Calculated properties

Compound  Space group  Case  Functional  Remark  Result  experimental value
Ti2Nb2C3  P-1, No. 2  -  GGA-PBEsol  -  density of states within about 0.4 eV of the Fermi level 0.391 states/eV per atom  -
copper indium telluride  Pmn21, No. 31  -  GGA-PBEsol  -  volume 29.7 Å³ per atom  CuInTe2 (I-42d): volume = 29.33 Å³/atom (diffraction)
SrMn2F6  P-31m, No. 162  (10-11) surface plane, thickness t = 14.0 Å  HISS  doubtful: the result may have an error that comes from the set-up or the analysis  largest spin moment on one atom 4.486 μB  -
Pd2Sn4Sb  R-3m, No. 166  neutral tin vacancy (VSn) (4-fold site), supercell size: 28 atoms  HISS  -  density of states within about 0.4 eV of the Fermi level 0.377 states/eV per atom  -
La2PdCu3Sn4  C222, No. 21  antimony dopant on a tin site (SbSn) (site 2 of 3), on 1 of 12 sublattice sites  SevenNet-0 (machine-learned potential)  -  substitution energy -0.04 eV  -
Co4Ni  Immm, No. 71  (010) surface plane, thickness t = 5.2 Å  HSE12s  doubtful: it includes the strain energy of another functional's geometry  surface energy 1.17 J/m²  -
LaIr2Al3  Cmcm, No. 63  -  HSE  -  theoretical band gap 0.00 eV  -
TaVO5  Pnma, No. 62  germanium dopant on an oxygen site (Ge_O) (site 3 of 4), on 1 of 20 sublattice sites  DD-RSH-CAM  -  theoretical widest gap near the Fermi level 2.517 eV; theoretical gap between filled and empty levels 2.517 eV; net spin moment of the cell 2 μB  -
Sr2CaAg3  P-3m1, No. 164  (10-10) surface plane, thickness t = 4.6 Å  DFT-LDA  -  work function 1.97 eV  -
LaZn4  Cmcm  (100) surface, 12.5 Å film  HSE  -  theoretical band gap 0.00 eV  -
Pd3AgZn  C2/m, No. 12  (001) surface plane, thickness t = 14.1 Å  r²SCAN  -  mean distance to the nearest neighbour 2.615 Å; distance between the film's outermost nuclei 13.23 Å; shortest distance between two atoms 2.545 Å  -
NiBi2F8  C2/m, No. 12  isolated sheet, 1-layer-thick film  LDA+U  not the ground state  net moment 0.18 μB per atom  -